* Ti3PtC2 in P63/mmc, no. 194: r2SCAN shear elastic modulus 98 GPa, modulus of elasticity in tension 256 GPa
* Ga3AlSe4 in P63mc, no. 186: r²SCAN+rVV10 shear elastic modulus 19 GPa, modulus of elasticity in tension 48 GPa
* Cd3ZnS4 in P-43m: r²SCAN+rVV10 shear elastic modulus 19 GPa, modulus of elasticity in tension 53 GPa
* Cr2C in Pnnm, no. 58: r2SCAN shear elastic modulus 107 GPa, modulus of elasticity in tension 250 GPa
* Y5CuPb3 in P63/mcm: r2SCAN shear elastic modulus 39 GPa, modulus of elasticity in tension 96 GPa
* rocksalt PbSe: r²SCAN+rVV10 shear elastic modulus 31 GPa, modulus of elasticity in tension 77 GPa [experimental value: shear modulus = 26.2 GPa (isotropic average of measured elastic constants), Young's modulus = 64.8 GPa]
* Be2Si2Sb3P in C2: r2SCAN shear elastic modulus 51 GPa, modulus of elasticity in tension 123 GPa
* Sc10Tl3Sb3 in P-62m, no. 189: r2SCAN shear elastic modulus 52 GPa, modulus of elasticity in tension 127 GPa
* D019 LaAl3: r2SCAN shear elastic modulus 42 GPa, modulus of elasticity in tension 103 GPa
* AgHg2GaS4 in Pmn21, no. 31: r²SCAN+rVV10 shear elastic modulus 16 GPa, modulus of elasticity in tension 44 GPa
* CdIn2GeSb4 in I-42m, no. 121: r²SCAN+rVV10 shear elastic modulus 23 GPa, modulus of elasticity in tension 59 GPa
* GaZr4N3 in P63/mmc: r2SCAN shear elastic modulus 120 GPa, modulus of elasticity in tension 298 GPa
* Hf3ZrC4 in Pm-3m, no. 221: r2SCAN shear elastic modulus 189 GPa, modulus of elasticity in tension 449 GPa
* Bi2O2(TeO3) in Aem2: r²SCAN+D4 shear elastic modulus 30 GPa, modulus of elasticity in tension 75 GPa
* ZrTi3 in P6/mmm, no. 191: r2SCAN shear elastic modulus 51 GPa, modulus of elasticity in tension 131 GPa
* Mg3FeGe2O8 in Pmc21: r²SCAN+U shear elastic modulus 63 GPa, modulus of elasticity in tension 163 GPa
* BaZr(BO3)2 in R-3c, no. 167: r²SCAN+rVV10 shear elastic modulus 35 GPa, modulus of elasticity in tension 94 GPa
* ZrMo7 in P4/mmm, no. 123: r2SCAN shear elastic modulus 102 GPa, modulus of elasticity in tension 269 GPa
* Mo3Al2Si4 in C2, no. 5: r2SCAN shear elastic modulus 147 GPa, modulus of elasticity in tension 355 GPa
* TbZrPt6 in P4/mmm, no. 123: r2SCAN shear elastic modulus 90 GPa, modulus of elasticity in tension 236 GPa
* Sc2ReSi2 in C2/m: r2SCAN shear elastic modulus 71 GPa, modulus of elasticity in tension 180 GPa
* Hf5Sn3C in P63/mcm, no. 193: r2SCAN shear elastic modulus 78 GPa, modulus of elasticity in tension 196 GPa
* half-Heusler NiZnSb: r2SCAN shear elastic modulus 43 GPa, modulus of elasticity in tension 114 GPa
* Cu2MgO3 in Pmmn: r²SCAN+U shear elastic modulus 70 GPa, modulus of elasticity in tension 174 GPa
* Zn4TeSe3 in R3m, no. 160: r2SCAN shear elastic modulus 29 GPa, modulus of elasticity in tension 74 GPa
* K2MgSnTe4 in I-42m: r²SCAN+rVV10 shear elastic modulus 13 GPa, modulus of elasticity in tension 33 GPa
* Ba2ZnP2 in Ibam: r²SCAN+rVV10 shear elastic modulus 23 GPa, modulus of elasticity in tension 59 GPa
* LiPd2Sn in Fm-3m, no. 225: r2SCAN shear elastic modulus 29 GPa, modulus of elasticity in tension 80 GPa
* Cs3AuO in P63/mmc, no. 194: r2SCAN shear elastic modulus 3 GPa, modulus of elasticity in tension 9 GPa
* CdFe2O4 spinel ferrite: r²SCAN+U shear elastic modulus 51 GPa, modulus of elasticity in tension 139 GPa
* CaCd2S3 in Imm2: r²SCAN+rVV10 shear elastic modulus 10 GPa, modulus of elasticity in tension 28 GPa
* Nd3Au3Bi4 in I-43d: r²SCAN+rVV10 shear elastic modulus 40 GPa, modulus of elasticity in tension 102 GPa